Crystal & Space group & Case & experimental value & Theory & Atomic volume [Å3/atom] \\
\hline
W6Si3C2N & P2 & - & - & PET-OMAD-S (machine-learned potential) & 12.8 \\
trigonal Bi$_2$MnO$_6$ & #162 & - & - & PET-OMat-S (machine-learned potential) & 14.0 \\
moganite (silica) & #15 & - & volume = 12.67 Å³/atom (298 K, diffraction) & MACE-MPA-0 (machine-learned potential) & 13.8 \\
tetragonal Cd$_4$SSe$_2$Te & #121 & - & - & DFT-PBEsol & 28.4 \\
tetragonal Ba$_3$FInO$_4$ & #140 & - & - & DFT (r2SCAN) & 18.1 \\
L12 Ni$_3$Sn & #221 & [001] axis strained uniaxially by -2.4% & unstrained Ni3Sn (Pm-3m): volume = 13.03 Å³/atom (diffraction) & DFT (r2SCAN) & 12.5 \\
monoclinic BiKMg$_2$RbSb & #5 & - & - & DFT-PBEsol & 33.3 \\
orthorhombic AlMoN$_2$ & #51 & - & - & DFT (r2SCAN) & 9.4 \\